C6H6N2O5 (P21/c): theory against experiment

Volume. In the lab it is 10.14 Å³/atom (150 K, diffraction). Calculations give 10.03 Å³/atom with HSE06+D3, 9.854 Å³/atom with rVV10, 9.58 Å³/atom with r²SCAN+rVV10, 9.584 Å³/atom with CHGNet 0.3.0+D3(BJ) (machine-learned potential) and 9.749 Å³/atom with r²SCAN+D3(BJ).